| Crystal | Symmetry | Case | experimental value | Theory | Remark | Result |
|---|---|---|---|---|---|---|
| Ti2ScN | P6_3/mmc, No. 194 | - | - | DFT (PBEsol) | without LO-TO splitting | highest zone-center phonon frequency 566 cm-1 |
| BAl2P2As | I-4m2 | - | - | SCAN | - | transverse speed of sound in a polycrystal 4.480 km/s; elastic Debye temperature 564.6 K |
| AlIn2P2As | I-4m2, No. 119 | - | - | PET-OMAD-S (machine-learned potential) | - | volume 24.5 Å³/atom |
| B2 RhAl | Pm-3m, No. 221 | -1% uniaxial strain along [111] | - | WC | - | volume 13.2 Å³/atom |
| Heusler LiNi2Ge | Fm-3m, No. 225 | - | - | DFT (PBEsol) | - | bulk modulus 151 GPa |
| ZrAl3 | Pm-3m | on the lattice of ZrIr3 | - | RPBE+SOC | - | density of states within about 0.2 eV of the Fermi level 0.409 states/eV per atom; mean Fermi velocity 7.514 10⁵ m/s |
| AlB2N2P | I-4m2, No. 119 | - | - | SevenNet-0 (machine-learned potential) | doubtful: it relaxed to a cell whose proportions differ from the given one's by over 8% | shear modulus (Hill average) 83.35 GPa; Young's modulus (Hill average) 218.8 GPa; elastic constant C11 321.8 GPa; elastic constant C12 83.04 GPa; elastic constant C13 150.8 GPa; elastic constant C33 356.1 GPa |
| Ta2MoB6 | R-3m, No. 166 | - | - | DFT (PBEsol) | - | bulk modulus 317 GPa |
| D03 LaMg3 | - | - | - | DFT (PBEsol) | - | density of states within about 0.2 eV of the Fermi level 0.521 states/eV per atom; mean Fermi velocity 5.389 10⁵ m/s; shear modulus (Hill average) 27.64 GPa; Young's modulus (Hill average) 67.32 GPa; elastic constant C11 62.48 GPa; elastic constant C12 28.38 GPa |
| SrWS4 | I41/a | - | - | DFT (PBEsol) | doubtful | mean electronic relative permittivity 6.526; long-wavelength refractive index (mean over directions) 2.555 |
| NaCl-type LuS | - | - | formation enthalpy -416.6 kJ/mol (powder, 298 K, Knudsen effusion mass spectrometry with Gibbs-Duhem integration) | DFT (r2SCAN) | - | formation energy -2.10 eV/atom |
| antiperovskite Sc3InN | - | - | - | DFT (PBE) | - | lowest optical phonon at the zone centre (negative if imaginary) 146.6 cm⁻¹ |
| RuO2 | P42/mnm | +1% uniaxial strain along [001], other dimensions held | unstrained RuO2 (P42/mnm): resistivity 50 μΩ cm | DFT (PBEsol) | - | phonon-limited resistivity at 300 K 37.6 μΩ cm |
| MoPt | Pmma | +2.25% biaxial strain in the (010) plane, other dimensions held | - | DFT (LDA) | - | density of states within about 0.2 eV of the Fermi level 0.717 states/eV per atom; mean Fermi velocity 3.917 10⁵ m/s; energy relative to the unstrained cell 31.75 meV/atom; mean in-plane stress, positive in tension 15.67 GPa |
| γ-TiAl | P4/mmm | +3% biaxial strain in the (001) plane, other dimensions held | - | DFT (r2SCAN) | - | resistivity times mean free path, ρλ (in the basal plane) 8.767 10⁻¹⁶ Ω m²; resistivity times mean free path, ρλ (along c) 11.03 10⁻¹⁶ Ω m²; energy relative to the unstrained cell 23.74 meV/atom; mean in-plane stress, positive in tension 7.360 GPa |
| alpha-NaAlO2 | R-3m, No. 166 | - | - | MS2 | - | computed smallest direct gap 5.540 eV |